DFT results

Crystal & Space group & System & Theory & Remark & Result & experiment \\
\hline
tetragonal F6 Li2 Pt1(101) surface & P4$_{2}$/mnm, No. 136 & - & HSE06, as a correction to r²SCAN+rVV10 & about 1.2 eV more on a face of like energy & HSE06 ionization potential 8.99 eV; HSE06 electron affinity 4.17 eV & - \\
gamma-Ni$_{2}$SiO$_{4}$(100) surface & - & - & HSE06, as a correction to r²SCAN+U+rVV10 & - & HSE06 ionization potential 8.10 eV; hybrid-functional (HSE06) electron affinity at the most stable facet 3.16 eV & - \\
tetragonal O5 S2 Sm2 Ti2(001) surface & I4/mmm, No. 139 & - & HSE06, as a correction to r²SCAN+rVV10 & 4f levels left out & HSE06 ionization potential 6.76 eV; HSE06 electron affinity 4.78 eV & - \\
KTaOCl4 & C2 & (100) surface & HSE06, as a correction to r²SCAN+rVV10 & - & HSE06 ionization potential 8.88 eV; hybrid-functional (HSE06) electron affinity at the most stable facet 4.62 eV & - \\
rhombohedral Bi1 Gd1 S3(11$\bar{2}$0) surface & R3c, No. 161 & - & HSE06, as a correction to r²SCAN+rVV10 & a learned potential puts a cut that couldn't be used 0.19 J/m² lower & HSE06 ionization potential 5.84 eV; HSE06 electron affinity 3.47 eV & - \\
tetragonal K1 Mg1 P1(100) surface & P4/nmm, No. 129 & against: water & HSE06, as a correction to r²SCAN+rVV10 & about 0.5 eV less on a face of like energy & HSE06 ionization potential 3.97 eV; HSE06 electron affinity 1.08 eV & - \\
chalcopyrite CuGaTe$_{2}$(110) surface & - & - & HSE06, as a correction to r²SCAN+rVV10 & - & HSE06 ionization potential 5.11 eV; HSE06 electron affinity 3.54 eV & - \\
orthorhombic Cu1 F6 Sr2(100) surface & Cmce, No. 64 & - & HSE06, as a correction to r²SCAN+rVV10 & - & HSE06 ionization potential 9.45 eV; hybrid-functional (HSE06) electron affinity at the most stable facet 3.90 eV & - \\
orthorhombic As2 Ge1 K2(001) surface & Ibam, No. 72 & - & HSE06, as a correction to r²SCAN+rVV10 & from the mean of two faces 0.7 eV apart & HSE06 ionization potential 4.15 eV; HSE06 electron affinity 2.55 eV & - \\
MoTe2 & P63/mmc & (0001) surface & HSE06, as a correction to r²SCAN+rVV10 & - & HSE06 ionization potential 4.82 eV; HSE06 electron affinity 3.94 eV & ionisation energy 4.9 eV ((0001) face, photoemission); MoTe2 (P63/mmc): electron affinity 4.14 eV (film, 5.6 nm, UPS valence edge combined with the Tauc gap) \\
rhombohedral Hf1 Mg1 O3(11$\bar{2}$0) surface & R$\bar{3}$, No. 148 & - & HSE06, as a correction to r²SCAN+rVV10 & - & HSE06 ionization potential 8.61 eV; HSE06 electron affinity 1.85 eV & - \\
Li2HfO3 & C2/c & (110) surface & HSE06, as a correction to r²SCAN+rVV10 & from the mean of two faces 1.1 eV apart & HSE06 ionization potential 6.82 eV; hybrid-functional (HSE06) electron affinity at the most stable facet 0.83 eV & - \\
double perovskite Ba$_{2}$NiWO$_{6}$(111) surface & - & - & HSE06, as a correction to r²SCAN+rVV10 & about 1.4 eV more on a face of like energy & HSE06 ionization potential 5.53 eV; hybrid-functional (HSE06) electron affinity at the most stable facet 1.04 eV & - \\
β-ZnP2 & P21/c & (100) surface & HSE06, as a correction to r²SCAN+rVV10 & - & HSE06 ionization potential 4.73 eV; hybrid-functional (HSE06) electron affinity at the most stable facet 3.28 eV & - \\
orthorhombic Ca4 N2 S1(001) surface & Pnma, No. 62 & - & HSE06, as a correction to r²SCAN+rVV10 & - & HSE06 ionization potential 2.85 eV; hybrid-functional (HSE06) electron affinity at the most stable facet -0.16 eV & - \\
Cd2Zn2Te3Se & C2 & (11-1) surface & HSE06, as a correction to r²SCAN+rVV10 & - & HSE06 ionization potential 5.73 eV; hybrid-functional (HSE06) electron affinity at the most stable facet 3.87 eV & - \\